Computed values

HSE06 hybrid DFT gives orthorhombic IrCr2SbO8 (space group Cmmm) (+1.5% uniaxial strain along [001], other dimensions held) (remark: doubtful) a magnetization M of 0.33 Bohr magnetons per atom. DFT (PBEsol) predicts that triclinic CuMnGaS3 (space group P1) (spins 90° spiral) has a magnetization M of 0.00 Bohr magnetons per atom. DFT (PBEsol) gives monoclinic Co2PdPtMn8 (space group C2/m) (on the lattice of Co2PdPtNi8) (remark: doubtful) a magnetization M of 0.02 Bohr magnetons per atom. r2SCAN meta-GGA predicts that MnFeCo4Ga2 (space group R3m) (R3m order with 75% unlike pairs) has a magnetization M of 1.24 Bohr magnetons per atom. SCAN predicts that cubic CrRuFeGa (space group F-43m) has a magnetization M of 0.73 Bohr magnetons per atom. DFT (PBEsol) predicts that Pd2Co3Pt2Ni (space group I-4m2) (-1.5% biaxial strain in the (100) plane) has a magnetization M of 0.98 Bohr magnetons per atom. PBEsol+SOC gives La4MoSbSe2 (space group P2/m) a magnetization M of 0.13 Bohr magnetons per atom. r2SCAN meta-GGA predicts that cubic Ba2IrScO6 (space group Fm-3m) has a magnetization M of 0.20 Bohr magnetons per atom. DFT (PBEsol) gives MnFePdNi9 (space group P4mm) a magnetization M of 0.97 Bohr magnetons per atom. DFT (PBEsol) gives monoclinic TiMnO4 (space group P2_1/c) (-1% biaxial strain in the (001) plane) a magnetization M of 0.00 Bohr magnetons per atom. r2SCAN meta-GGA predicts that Ba2SrFe3O9 (space group P-3m1) (+0.75% shear strain between [11-20] and [1-100]) has a magnetization M of 0.80 Bohr magnetons per atom. mBEEF gives triclinic Fe4P5O13 (space group P-1) (remark: not the ground state) a magnetization M of 0.86 Bohr magnetons per atom. PBEsol0 gives Mg2MnIBr5 (space group Cm) (spins alternating (010) planes) a magnetization M of 0.00 Bohr magnetons per atom. HSE06 hybrid DFT gives Fe3Al (space group Fm-3m) (-3.6% uniaxial strain along [111]) (remark: doubtful: the cells may be in different spin or electronic states, so their differences needn't come from the stated change) a magnetization M of 2.05 Bohr magnetons per atom. Measurements on unstrained Fe3Al (Fm-3m) find a saturation moment per atom of 1.3 μB. LDA (VWN) predicts that Na2LiFeH6 (space group P-3m1) (spins up-up-down) has a magnetization M of 0.03 Bohr magnetons per atom. DFT-LDA gives C20H12N4NiS8 (space group P-1) (at 1 GPa) a magnetization M of 0.01 Bohr magnetons per atom. HSE06 hybrid DFT gives monoclinic CrSeBr (space group C2/m) (on the lattice of CrTeBr) a magnetization M of 1.00 Bohr magnetons per atom. DFT (PBEsol) predicts that Mn2IrCo2PdGa2 (space group P4mm) has a magnetization M of 1.16 Bohr magnetons per atom. DFT-LDA gives cubic YFe4Cu3O12 (space group Im-3) (spins tetrahedral) a magnetization M of 0.00 Bohr magnetons per atom. HSE06 hybrid DFT gives triclinic GaVSe4 (space group P1) a magnetization M of 0.17 Bohr magnetons per atom. r2SCAN meta-GGA predicts that tetragonal CrPt2Zn (space group P4/mmm) has a magnetization M of 0.00 Bohr magnetons per atom. DFT-LDA predicts that tetragonal CoCuAuNi2 (space group P4mm) (+1.6% biaxial strain in the (001) plane) has a magnetization M of 0.49 Bohr magnetons per atom. HSE03 gives MnFe8Ni3 (space group Pmmm) a magnetization M of 2.62 Bohr magnetons per atom. SCAN+rVV10 gives HfTiFe4 (space group P-3m1) (remark: doubtful) a magnetization M of 1.20 Bohr magnetons per atom. r2SCAN meta-GGA gives tetragonal NiCo6In (space group P4/mmm) (on the lattice of NiCo6Al) a magnetization M of 1.37 Bohr magnetons per atom. PBEsol+SOC predicts that tetragonal U3Si2B2 (space group I4/mmm) has a magnetization M of 0.11 Bohr magnetons per atom. optB86b-vdW gives tetragonal MnPd5Bi (space group P4/mmm) (spins up-up-down) a magnetization M of 0.21 Bohr magnetons per atom. DFT (PBEsol) gives trigonal Fe2Ni (space group P-3m1) (-2% biaxial strain in the (11-20) plane) a magnetization M of 1.76 Bohr magnetons per atom. HSE06 hybrid DFT predicts that orthorhombic CrTe2 (space group Pnnm) (-0.5% biaxial strain in the (001) plane) (remark: not the ground state) has a magnetization M of 0.00 Bohr magnetons per atom. Measurements on unstrained CrTe2 (P-3m1) find a saturation moment per atom of 0.5667 μB. AM05 gives tetragonal Co5AlCu (space group I4mm) (+1.6% biaxial strain in the (001) plane) a magnetization M of 0.92 Bohr magnetons per atom. DFT (PBEsol) predicts that La6Mn2InGaS14 (space group P3) (spins alternating (0001) planes) has a magnetization M of 0.00 Bohr magnetons per atom. HSE06 hybrid DFT gives Co3FePdNi3 (space group P4mm) a magnetization M of 1.44 Bohr magnetons per atom.